Compound	Symmetry	Case	Method	Calculated bandgap energy [eV]	measured
Zr3Se4Te2	P-3m1, no. 164	on the lattice of Sn3Se4Te2	HISS	0.52	-
WMo2C3	Amm2, no. 38	-	LDA	0.00	-
foordite (SnNb2O6)	-	-	HSE06	2.50	band gap = 2.4 eV
Zr4Cu3In	P4/mmm	-	BEEF-vdW	0.00	-
SrGa4O7	C2/c	+1.6% uniaxial strain along [001]	N12-SX	4.64	-
BaSrB2Se5	P1, no. 1	on the lattice of BaSrB2S5	r2SCAN+D4	1.96	-
TaNbWC3	Fmm2, no. 42	-	WC	0.00	-
GaAl4P2As3	Imm2, no. 44	-	evGW@r2SCAN	2.13	-
Ca6ZrSe8	Fm-3m, no. 225	-1.2% biaxial strain in the (111) plane	HSE06	2.48	-
Cd5SSeTe3	R3m, no. 160	+0.8% uniaxial strain along [0001]	DD-r2SCANH	1.26	-
TiGeSi2O8	Immm, no. 71	-	TASK	2.65	-
Cd3SSe2	Imm2, no. 44	-	HSE06	1.67	-